Simulation summary

VTaSi2 (Pmm2) by MACE-MPA-0 (machine-learned potential) (remark: doubtful: it relaxed to a cell whose proportions differ from the given one's by over 8%) => G_Hill 67.28 GPa, Young's modulus (Voigt–Reuss–Hill average) 178.3 GPa, polycrystalline Poisson's ratio ν (Hill average) 0.325, vL (polycrystal) 5.639 km/s, polycrystalline shear wave velocity 2.871 km/s, Debye characteristic temperature from elastic data 391.4 K
Mg2Cd4HgSe7 (R3m) by PET-MAD-S 1.6 (machine-learned potential) => G_Hill 15.69 GPa, Young's modulus (Voigt–Reuss–Hill average) 42.45 GPa, elastic modulus C11 73.53 GPa, elastic modulus C12 37.74 GPa, elastic modulus C13 33.18 GPa, elastic modulus C33 78.44 GPa
CoMgAl4O8 (F-43m) by rigid-ion Morse (force field) => G_Hill 81.72 GPa, Young's modulus (Voigt–Reuss–Hill average) 216.9 GPa, elastic modulus C11 268.9 GPa, elastic modulus C12 179.4 GPa, elastic modulus C44 122.2 GPa, polycrystalline Poisson's ratio ν (Hill average) 0.327
ordered Si0.5Ge0.5 (P3m1) by GFN1-xTB (tight binding) => G_Hill 37.67 GPa, Young's modulus (Voigt–Reuss–Hill average) 96.96 GPa, elastic modulus C11 130.3 GPa, elastic modulus C12 53.16 GPa, elastic modulus C13 42.49 GPa, elastic modulus C33 145.9 GPa
CdS (P6_3mc), on the lattice of CdSe by PET-OMat-S (machine-learned potential) => G_Hill 17.98 GPa, Young's modulus (Voigt–Reuss–Hill average) 44.04 GPa, elastic modulus C11 52.08 GPa, elastic modulus C12 16.81 GPa, elastic modulus C13 11.52 GPa, elastic modulus C33 56.28 GPa; vs lab value: unstrained CdS (B4 (α-ZnS type), P63mc): C12 = 52.08 GPa (300 K); unstrained CdS (P63mc): C11 = 90.7 GPa, C33 = 93.6 GPa; unstrained CdS (hexagonal, P63mc): shear modulus = 15 GPa (polycrystal, 293 K), Young's modulus = 42 GPa (polycrystal, 293 K); unstrained CdS (wurtzite, P63mc): C13 = 48 GPa (single crystal, isothermal, static bending and torsion)
Cu (Fm-3m) by EAM (force field) => G_Hill 47.97 GPa, Young's modulus (Voigt–Reuss–Hill average) 128.9 GPa, elastic modulus C11 170.0 GPa, elastic modulus C12 121.8 GPa, elastic modulus C44 75.82 GPa; vs lab value: shear modulus = 46 GPa (298 K, annealed), Young's modulus = 120 GPa (fcc), C11 = 167 GPa (fcc, 300 K, electromagnetic acoustic resonance), C12 = 121.4 GPa (cubic, single crystal, 298 K), C44 = 75 GPa (from elastic measurements)
W2MoO9 (Cmmm) by PET-OMat-S (machine-learned potential) => G_Hill 107.2 GPa, Young's modulus (Voigt–Reuss–Hill average) 264.2 GPa
Zn2HfSnO6 (R3) by MACE-MPA-0+D3(BJ) (machine-learned potential) => G_Hill 78.55 GPa, Young's modulus (Voigt–Reuss–Hill average) 199.7 GPa, elastic modulus C11 277.1 GPa, elastic modulus C12 111.5 GPa, elastic modulus C13 85.22 GPa, elastic modulus C33 210.0 GPa
W4Pt3 (I4mm) by EAM (force field) (remark: doubtful: it relaxed to a cell whose proportions differ from the given one's by over 8%) => G_Hill 34.02 GPa, Young's modulus (Voigt–Reuss–Hill average) 95.35 GPa, polycrystalline Poisson's ratio ν (Hill average) 0.401, vL (polycrystal) 3.299 km/s, polycrystalline shear wave velocity 1.339 km/s, Debye characteristic temperature from elastic data 177.3 K
wurtzite GaAs (P6_3mc) by Tersoff (force field) => G_Hill 39.20 GPa, Young's modulus (Voigt–Reuss–Hill average) 99.86 GPa, energy relative to zinc blende 0.00 meV per atom, polycrystalline Poisson's ratio ν (Hill average) 0.274, Vickers hardness HV from an empirical formula 5.920 GPa, vL (polycrystal) 4.863 km/s; vs lab value: GaAs (F-43m): Poisson's ratio = 0.25, longitudinal speed of sound = 5.24 km/s; GaAs (phase not stated): Knoop hardness = 750 kgf/mm², or 7.35 GPa (single crystal, 25 g indentation load); GaAs (zincblende, F-43m): shear modulus = 48.8 GPa (isotropic polycrystal average), Young's modulus = 120 GPa
ordered Hg0.5Zn0.5Se (P6_3mc) by SevenNet-l3i5+D3(BJ) (machine-learned potential) => G_Hill 14.50 GPa, Young's modulus (Voigt–Reuss–Hill average) 39.84 GPa, elastic modulus C11 68.12 GPa, elastic modulus C12 44.06 GPa, elastic modulus C13 38.25 GPa, elastic modulus C33 99.20 GPa
sphalerite-type CdTe by PBEsol => G_Hill 14.57 GPa, Young's modulus (Voigt–Reuss–Hill average) 39.20 GPa, elastic modulus C11 53.96 GPa, elastic modulus C12 36.37 GPa, elastic modulus C44 20.44 GPa; vs lab value: shear modulus = 14 GPa (polycrystal, 298 K), Young's modulus = 36.5 GPa (polycrystal, 298 K, hot-pressed Irtran), C11 = 53.5 GPa (300 K), C12 = 36.5 GPa (single crystal, 293 K, ultrasonic), C44 = 20.18 GPa (zinc blende, 298 K)
Fe2PtNi (Pmmm) by PET-OMat-S (machine-learned potential) => G_Hill 84.35 GPa, Young's modulus (Voigt–Reuss–Hill average) 218.4 GPa, polycrystalline Poisson's ratio ν (Hill average) 0.295, vL (polycrystal) 4.917 km/s, polycrystalline shear wave velocity 2.654 km/s, Debye characteristic temperature from elastic data 378.3 K
MoRh (P4/mmm) by MACE-MPA-0 (machine-learned potential) => G_Hill 158.4 GPa, Young's modulus (Voigt–Reuss–Hill average) 401.9 GPa, polycrystalline Poisson's ratio ν (Hill average) 0.269, vL (polycrystal) 6.708 km/s, polycrystalline shear wave velocity 3.772 km/s, Debye characteristic temperature from elastic data 508.6 K
In2GaAlSe6 (Cm) by MACE-MPA-0 (machine-learned potential) => G_Hill 18.01 GPa, Young's modulus (Voigt–Reuss–Hill average) 47.77 GPa, polycrystalline Poisson's ratio ν (Hill average) 0.326, vL (polycrystal) 3.655 km/s, polycrystalline shear wave velocity 1.857 km/s, Debye characteristic temperature from elastic data 210.7 K
BiSbS2I2 (Pmn21) by SevenNet-0+D3(BJ) (machine-learned potential) => G_Hill 9.04 GPa, Young's modulus (Voigt–Reuss–Hill average) 23.90 GPa, polycrystalline Poisson's ratio ν (Hill average) 0.322
CoAg2Cu (R3m) by EAM (force field) => G_Hill 40.35 GPa, Young's modulus (Voigt–Reuss–Hill average) 109.4 GPa, elastic modulus C11 193.0 GPa, elastic modulus C12 96.93 GPa, elastic modulus C13 86.56 GPa, elastic modulus C33 207.9 GPa
ordered GaSb0.75P0.25 (P-43m), on the lattice of In4Sb3P by PET-OMAD-S (machine-learned potential) => G_Hill 23.25 GPa, Young's modulus (Voigt–Reuss–Hill average) 50.16 GPa, elastic modulus C11 44.75 GPa, elastic modulus C12 7.39 GPa, elastic modulus C44 26.91 GPa, polycrystalline Poisson's ratio ν (Hill average) 0.079
ordered Cd0.8Zn0.2Te (R3m) by Stillinger-Weber (force field) => G_Hill 19.96 GPa, Young's modulus (Voigt–Reuss–Hill average) 52.18 GPa, elastic modulus C11 76.47 GPa, elastic modulus C12 32.62 GPa, elastic modulus C13 28.61 GPa, elastic modulus C33 73.62 GPa
RbNaBeF4 (P63) by SevenNet-0 (machine-learned potential) => G_Hill 9.99 GPa, Young's modulus (Voigt–Reuss–Hill average) 26.22 GPa, elastic modulus C11 33.37 GPa, elastic modulus C12 20.03 GPa, elastic modulus C13 14.23 GPa, elastic modulus C33 46.42 GPa
CuCdZn4O6 (R3) by CHGNet 0.3.0 (machine-learned potential) => G_Hill 23.99 GPa, Young's modulus (Voigt–Reuss–Hill average) 66.91 GPa, elastic modulus C11 146.4 GPa, elastic modulus C12 95.64 GPa, elastic modulus C13 81.55 GPa, elastic modulus C33 142.1 GPa
AuCoSn2 (P3m1) by PET-OMat-S (machine-learned potential) => G_Hill 31.59 GPa, Young's modulus (Voigt–Reuss–Hill average) 84.81 GPa, elastic modulus C11 113.9 GPa, elastic modulus C12 69.31 GPa, elastic modulus C13 73.21 GPa, elastic modulus C33 160.8 GPa
Ca3TaO4 (Pm-3m) by PBEsol => G_Hill 89.88 GPa, Young's modulus (Voigt–Reuss–Hill average) 225.7 GPa, elastic modulus C11 320.3 GPa, elastic modulus C12 70.41 GPa, elastic modulus C44 71.93 GPa, maximum zone-centre phonon frequency ω_max of the modelled cell 461.3 cm^-1
hcp Al (P63/mmc) by EAM (force field) => G_Hill 31.19 GPa, Young's modulus (Voigt–Reuss–Hill average) 82.98 GPa, elastic modulus C11 130.9 GPa, elastic modulus C12 62.38 GPa, elastic modulus C13 53.44 GPa, elastic modulus C33 133.0 GPa; vs lab value: Al (Fm-3m): shear modulus = 26 GPa (typical value), Young's modulus = 70.6 GPa
ZrMoN2 (P-3m1) by MACE-MPA-0 (machine-learned potential) => G_Hill 110.0 GPa, Young's modulus (Voigt–Reuss–Hill average) 291.2 GPa, elastic modulus C11 376.3 GPa, elastic modulus C12 178.9 GPa, elastic modulus C13 224.7 GPa, elastic modulus C33 501.1 GPa
In2PAs (P-4m2) by r2SCAN => G_Hill 31.50 GPa, Young's modulus (Voigt–Reuss–Hill average) 81.00 GPa, elastic modulus C11 112.2 GPa, elastic modulus C12 27.72 GPa, elastic modulus C13 49.26 GPa
Ta2Co3Ag (R-3m) by MACE-MPA-0 (machine-learned potential) => G_Hill 70.30 GPa, Young's modulus (Voigt–Reuss–Hill average) 189.4 GPa, elastic modulus C11 340.6 GPa, elastic modulus C12 170.9 GPa, elastic modulus C13 147.4 GPa, elastic modulus C33 267.4 GPa
Cs2PbSnI6 (P4/m) by SevenNet-l3i5 (machine-learned potential) => G_Hill 5.33 GPa, Young's modulus (Voigt–Reuss–Hill average) 13.98 GPa, elastic modulus C11 14.76 GPa, elastic modulus C12 9.33 GPa, elastic modulus C13 8.88 GPa, elastic modulus C33 33.12 GPa
Ni4Cu3Al7 (P3m1) by MACE-MPA-0 (machine-learned potential) => G_Hill 26.89 GPa, Young's modulus (Voigt–Reuss–Hill average) 74.66 GPa, elastic modulus C11 177.4 GPa, elastic modulus C12 102.8 GPa, elastic modulus C13 70.08 GPa, elastic modulus C33 168.4 GPa
B1 ZnO by PBE+U => G_Hill 64.08 GPa, Young's modulus (Voigt–Reuss–Hill average) 170.7 GPa, elastic modulus C11 227.0 GPa, elastic modulus C12 139.9 GPa, elastic modulus C44 83.08 GPa; vs lab value: ZnO (wurtzite, P63mc): Young's modulus = 126 GPa (single crystal, average computed from measured stiffnesses); ZnO (zincite, P63mc): shear modulus = 44.2 GPa (polycrystal, 298 K, 99% dense, ultrasonic interferometry)
Pb3HfTi2O9 (Pmm2) by MACE-MPA-0 (machine-learned potential) => G_Hill 21.43 GPa, Young's modulus (Voigt–Reuss–Hill average) 58.34 GPa, polycrystalline Poisson's ratio ν (Hill average) 0.361, vL (polycrystal) 3.454 km/s, polycrystalline shear wave velocity 1.609 km/s, Debye characteristic temperature from elastic data 224.3 K
Bi2O2S (I4/mmm) by PBE+D3(BJ) => G_Hill 22.33 GPa, Young's modulus (Voigt–Reuss–Hill average) 61.83 GPa, elastic modulus C11 169.7 GPa, elastic modulus C12 75.28 GPa, elastic modulus C13 43.42 GPa